Q: What does DFT (PBE) give for Au₆BSi₂ [P-62m, hexagonal]?
A: The N(E) within ~0.2 eV of EF is 0.282 states/eV per atom.

Task: estimate the DFT (PBEsol) result for Ti₂Mo₂CN [I-4m2, tetragonal] (under 6 GPa).
Answer: N(E) within ~0.2 eV of EF 0.793 states/eV per atom

Q: What does DFT (PBE) give for Sn2PtS5Se [Cm] (remark: doubtful: the k-points may have missed a band edge, or a crossing of bands)?
A: The average electron effective mass is 0.71 m₀.

Task: estimate the AM05 result for Fe₃Ir₆GeSi₂ [P-3m1, trigonal] (in the unit cell of Fe₃Co₆GeSi₂).
Answer: net magnetization 0.74 μB/atom

Q: What does rev-vdW-DF2 give for CsCl-type TlI [Pm-3m, cubic]?
A: The polycrystalline shear wave velocity is 1.144 km/s and the θD^el is 114.0 K.
Experiment gives TlI (Cmcm) a Debye temperature of 103 K (polycrystal, calorimetric, specific heat at 1.7-20 K).

Task: estimate the DFT (PBEsol) result for A-type Y2O3 [P-3m1] (+3% biaxial strain in the (11-20) plane).
Answer: εs 23.0
Experiment gives unstrained Y2O3 (Ia-3) a static permittivity of 15 (approximate value).

Task: estimate the MACE-MPA-0 (machine-learned potential) result for TlAlPAs [P3m1, trigonal] (remark: without LO-TO splitting).
Answer: maximum zone-center phonon frequency (no LO-TO splitting) 351 cm-1

Task: estimate the DFT-LDA result for InAlB₂Sb₄ [Cm, monoclinic] (-3% equibiaxial strain in (001)).
Answer: N(E) within ~0.2 eV of EF 0.148 states/eV per atom